Within B3LYP, hexagonal close-packed yttrium is found to have a V/N of 34.2 Å^3/atom. As measured, Y (P63/mmc) has a volume of 33.18 Å³/atom (diffraction).
Within PBE0, delta-Er2S3 (P21/m) is found to have a V/N of 23.1 Å^3/atom. Measurements on Er2S3 (P21/m) find a volume of 22.95 Å³/atom (diffraction).
Within MACE-MPA-0 (a learned potential that was trained on PBE), at its own relaxed structure and not DFT's, MgB4 (magnesium tetraboride) (Pnma) is found to have a V/N of 8.9 Å^3/atom. Experiment gives MgB4 (Pnma) a volume of 9.04 Å³/atom (diffraction).
Within vdW-DF-cx, Ca3WO6 (P21/c) is found to have a V/N of 12.7 Å^3/atom. In experiments on it, the volume is 12.91 Å³/atom (diffraction).
Within LDA, tetragonal trinickel phosphide is found to have a V/N of 10.2 Å^3/atom. Experimentally, it has a volume of 10.98 Å³/atom (diffraction).
Within revTPSS, the neodymium aluminum germanide NdAlGe (I41md) is found to have a V/N of 21.7 Å^3/atom.
Within HSE06, α-VIr is found to have a V/N of 13.6 Å^3/atom. In experiments on VIr (Cmmm), the volume is 13.67 Å³/atom (diffraction).
Within AM05, Li2GeO3 (lithium metagermanate) (Cmc21) is found to have a V/N of 10.8 Å^3/atom. When it is measured, the volume is 10.66 Å³/atom (diffraction).
Na2ZnGe2Se6 (I4/mcm) was studied in r2SCAN+D4, where its V/N equals 25.7 Å^3/atom. When Na2ZnGe2Se6 (I4/mcm) is measured, the volume is 25.62 Å³/atom (293 K, diffraction).
rocksalt barium monoxide (Fm-3m) was studied in MACE-MPA-0 (a learned potential that was trained on PBE), at its own relaxed structure and not DFT's, where its V/N equals 21.8 Å^3/atom.
Nb2SnC MAX phase (P63/mmc) was studied in HSE06+D3, where its V/N equals 15.0 Å^3/atom.
HgCl2 (mercury dichloride) (Pnma) was studied in r2SCAN-L, where its V/N equals 28.2 Å^3/atom. When HgCl2 (Pnma) is measured, the volume is 27.37 Å³/atom (diffraction).